RbMnO4 (Pnma): calculated and measured properties

Volume
- lab: 17.42 Å³/atom (diffraction)
- calculated, DFT-HSE06: 18.34 Å³/atom
- calculated, DFT-r2SCAN: 17.1 Å³/atom
- calculated, DFT-PBEsol: 17.11 Å³/atom
- calculated, PET-OMat-S (machine-learned potential): 18.83 Å³/atom

Density
- lab: 3.24 g/cm³
- lab: 3.325 g/cm³ (298 K)
- lab: 3.235 g/cm³ (283.55 K)
- lab: 3.23 g/cm³ (298 K)
- calculated, DFT-r2SCAN: 3.31 g/cm³
- calculated, DFT-HSE06: 3.085 g/cm³